When fluorite-type PtSn2 [Fm-3m] is calculated with DFT-PBEsol, the elastic stiffness constant C$_{44}$ is 23.85 GPa, the Hill-averaged Poisson ratio is 0.383, the polycrystalline longitudinal sound velocity is 3.662 km s⁻¹, the v$_{t}$ (polycrystal) is 1.595 km s⁻¹ and the θ$_{D}$ from elastic constants is 190.3 K.
When PbSi$_{5}$ [No. 12] is calculated with DFT-PBEsol (remark: without LO-TO splitting), the maximum zone-center phonon frequency (no LO-TO splitting) is 490 cm⁻¹.
When CdMg$_{3}$O$_{4}$ [No. 187] is calculated with BEEF-vdW, the formation enthalpy is -2.3 eV per atom.
When defect chalcopyrite Al$_{2}$CdSe$_{4}$ is calculated with DFT-PBEsol (remark: without LO-TO splitting), the maximum zone-center phonon frequency (no LO-TO splitting) is 371 cm⁻¹.
We ran DFT (LDA) on trigonal BaSi2 [P-3m1] (-1.6% uniaxial strain along [11-20]) and found that its mean atomic volume is 24 Å^3/atom. Experiment gives unstrained BaSi2 (P-3m1) a volume of 25.20 Å³/atom (diffraction).
When PdGa$_{6}$La [No. 123] is calculated with HISS, the mean atomic volume is 19 Å^3/atom.
When AuPtTi [No. 129] is calculated with DFT-PBEsol, the DOS near E$_{F}$ (about ±0.2 eV) is 0.421 states/eV per atom, the polarization-averaged intraband plasma energy is 3.798 eV, the basal-plane Drude plasma energy ħω_p is 4.182 eV, the ω$_{p}$ ∥ c is 2.880 eV, the orientationally averaged ρλ figure of merit is 16.24 10⁻¹⁶ Ω m² and the bulk resistivity × MFP, basal plane is 13.98 10⁻¹⁶ Ω m².
When hexagonal Na$_{3}$P [No. 194] is calculated with DFT-PBEsol, the length of lattice vector a is 4.928 Å, the lattice constant c is 8.779 Å, the D$_{calc}$ is 1.798 g/cm^3 and the mean NN distance is 2.870 Å. Measurements on it find a = 4.99, c = 8.814 Å (Na3As type) and a density of 1.75 g/cm³ (X-ray density).
When GdCoSi3 [Fmm2] is calculated with DFT (r2SCAN), the magnetic moment per atom is 1.4 μB per atom.
We ran DFT (r2SCAN) on K$_{3}$PSe$_{3}$S [No. 8] (remark: doubtful) and found that its harmonic mean of the directional hole effective masses is 2.859 m0.
When Ga$_{4}$Ir$_{2}$Sc [No. 166] is calculated with DFT (r2SCAN), the length of lattice vector a is 4.317 Å, the lattice constant c is 20.85 Å, the D$_{calc}$ is 10.48 g/cm^3 and the mean NN distance is 2.557 Å.
When Mo$_{3}$Ta$_{5}$ [No. 25] is calculated with DFT-PBEsol (remark: without LO-TO splitting), the maximum zone-center phonon frequency (no LO-TO splitting) is 246 cm⁻¹.
When Al$_{2}$In$_{2}$AsSb$_{3}$ [No. 25] is calculated with r2SCAN+D3(BJ)-ATM, the mean atomic volume is 30 Å^3/atom.
We ran DFT (r2SCAN) on Sc$_{3}$S$_{4}$ [No. 139] ((100)-plane biaxial strain: -0.8%) and found that its electron-phonon interaction constant lambda is 0.252 and its conduction-electron mean free path at 300 K is 9.664 nm.
We ran GW (G0W0@r2SCAN) on ZrMo2O8 [C2/c] (+2% uniaxial strain along [100]) and found that its theoretical energy band gap is 4.6 eV.
We ran DFT (r2SCAN) on CdMgSeS [No. 1] and found that its conduction-band effective mass is 0.19 m0.